Computed values

compound	symmetry	system	method	remark	result	observed
intermetallic MgPtCu2	P4/mmm, tetragonal	-	DFT (LDA)	-	density of electronic states g(E) within roughly 0.2 eV on either side of the Fermi level 0.201 states/eV per atom; mean magnitude of the group velocity on the Fermi surface 8.704 10⁵ m/s	-
La2PdIrIn4	Amm2	-	DFT (r2SCAN)	-	ΔEf -0.7 eV atom⁻¹	-
intermetallic V2Pd5Pt	I4/mmm, tetragonal	-	DFT (r2SCAN)	not the ground state	density of electronic states g(E) within roughly 0.2 eV on either side of the Fermi level 0.899 states/eV per atom; spin polarisation near the Fermi level 63.64 %; largest atomic spin magnetic moment 1.728 μ_B	-
intermetallic TaRu2In	Fm-3m, cubic	-	DFT (PBEsol)	-	elastic stiffness c44 124.6 GPa; νH 0.295; speed of sound (longitudinal, polycrystalline) 5.504 km s⁻¹; polycrystalline transverse sound velocity 2.967 km s⁻¹; Debye temperature from elastic constants 394.4 K	-
VKOBr3Cl	P1, triclinic	-0.75% biaxial strain in the (001) plane	DFT (r2SCAN)	doubtful	one-third of the trace of the high-frequency dielectric tensor 4.105; isotropically averaged refractive index n(λ → ∞) 2.026	-
Li2TlBiI4Br2	P1	-	DFT (PBEsol)	-	polycrystalline transverse sound velocity 1.174 km s⁻¹; Debye temperature from elastic constants 117.5 K	-
GeSnS3Te	P3m1, trigonal	-	TM	-	density of electronic states g(E) within roughly 0.2 eV on either side of the Fermi level 0.282 states/eV per atom	-
AlGaAsSb	Pmm2, orthorhombic	-0.8% biaxial strain in the (001) plane	MACE-MPA-0 (machine-learned potential)	-	atomic volume 26 Å3/atom	-
sodium gallium iodide (Na4GaI5)	I4/m, tetragonal	-	DFT (r2SCAN)	-	average electron effective mass 0.37 m₀	-
Ba4P2O	Cmce, orthorhombic	-	hybrid DFT (HSE06)	-	theoretical band gap 1.6 eV	-
scandium indium nitride (ScInN)	R-3m, rhombohedral	-	SevenNet-0 (machine-learned potential)	-	atomic volume 20 Å3/atom	-
antiperovskite AlTi3C	-	-	DFT (PBEsol)	-	atomic volume 14 Å3/atom	-
LiAgZn2	Fm-3m	-	DFT (r2SCAN)	-	volumetric mass density 6.928 g/cm³; average nearest-neighbor distance ⟨dNN⟩ 2.674 Å; lattice constant a 6.175 Å; mean distance between the lithium site and the 8 closest atoms 2.674 Å	-
indium bismuth telluride (InBiTe2)	C2/m, monoclinic	-	hybrid DFT (HSE06)	-	bulk modulus B 29 GPa	-
AcRhH6	R-3m	-3% biaxial strain in the (0001) plane	hybrid DFT (HSE06)	-	lattice strain Δd/d0 of the (0001) planes 2.285 %	-
Ti2SiGe	Pmmm, orthorhombic	-	DFT (r2SCAN)	-	lattice constant a 3.650 Å; unit-cell parameter b 3.764 Å; c 4.439 Å; volumetric mass density 5.348 g/cm³; average nearest-neighbor distance ⟨dNN⟩ 2.622 Å	-
intermetallic WRuRhPt	Pmmm, orthorhombic	-	DFT (r2SCAN)	-	λ 0.601; electron mean free path λ (300 K) 4.471 nm	-
ZnK2MgH4F2	I4/mmm, tetragonal	-	MS-PBEl	-	average electron effective mass 0.42 m₀	-
Zr4GaSiC2	P-6m2	-	DFT (PBEsol)	-	volumetric mass density 6.240 g/cm³; average nearest-neighbor distance ⟨dNN⟩ 2.434 Å; lattice constant a 3.295 Å; c 13.78 Å; mean distance between the silicon site and the 12 closest atoms 3.066 Å	-
Nb3TaC2Se4	Cm, monoclinic	-	r2SCAN+D3(BJ)+SOC	-	density of electronic states g(E) within roughly 0.4 eV on either side of the Fermi level 0.224 states/eV per atom	-
VHfSi2O7	C2, monoclinic	at 4.5 GPa	BEEF-vdW	-	atomic volume 12 Å3/atom	-
Pt2Sn3S8Se2	P3m1, trigonal	-1% uniaxial strain along [11-20]	r2SCAN+D3(BJ)	-	atomic volume 22 Å3/atom	-
BiGa2Rh4V4Sb	I-4, tetragonal	-	DFT (PBEsol)	-	atomic volume 17 Å3/atom	-
AlNH2	Cm, monoclinic	-	RS-DDH	-	theoretical band gap 6.6 eV	-
Nb6C2ON3	Cm, monoclinic	-2.4% biaxial strain in the (001) plane	SevenNet-l3i5 (machine-learned potential)	-	atomic volume 12 Å3/atom	-
InBiCl6	P312	-	PET-MAD-S 1.6+D3(BJ) (machine-learned potential)	-	elastic stiffness c44 2.07 GPa; νH 0.318	-
hafnium titanium tantalum nitride (HfTiTaN3)	I4mm, tetragonal	-	hybrid DFT (HSE06)	-	density of electronic states g(E) within roughly 0.2 eV on either side of the Fermi level 0.292 states/eV per atom	-
intermetallic Zr3Bi	P6_3/mmc, hexagonal	-	TPSS	-	ΔEf -0.2 eV atom⁻¹	-
intermetallic FePdPt2	P4/mmm, tetragonal	-0.75% uniaxial strain along [110]	PET-OMat-S (machine-learned potential)	-	E(ε) − E(0) 0.586 meV atom⁻¹; uniaxial stress (tension positive) -1.749 GPa	-
Bi2Rh2SeS	P2_1, monoclinic	-	DFT (PBEsol)	doubtful	one-third of the trace of the high-frequency dielectric tensor 31.42; isotropically averaged refractive index n(λ → ∞) 5.606	-
Co4S3OCl4	P3m1, trigonal	-	DFT (LDA)	doubtful: it includes the strain energy of another functional's geometry	ΔEf -0.7 eV atom⁻¹	-
wolframite-type MoMgO4	-	at 4 GPa	hybrid DFT (HSE06)	-	theoretical lowest direct band-gap energy E_dir 4.125 eV	MoMgO4 (C2/m) at ambient pressure: band gap 4.97 eV (single crystal, optical absorption edge)